| Compound | Symmetry | Case | Method | Result | lab value |
|---|---|---|---|---|---|
| β-Sn | - | -0.8% biaxial strain in the (100) plane | DFT-HSE06 | volume 27.1 Å³ per atom | unstrained Sn (I41/amd): volume = 27.06 Å³/atom (298 K, diffraction) |
| Hg3Te2Cl2 | I213 | - | DFT-r2SCAN | lattice constant a 9.458 Å; density 7.284 g/cm³; mean distance to the nearest neighbour 2.788 Å | a = 9.33 Å, density = 7.12 g/cm³ (powder) |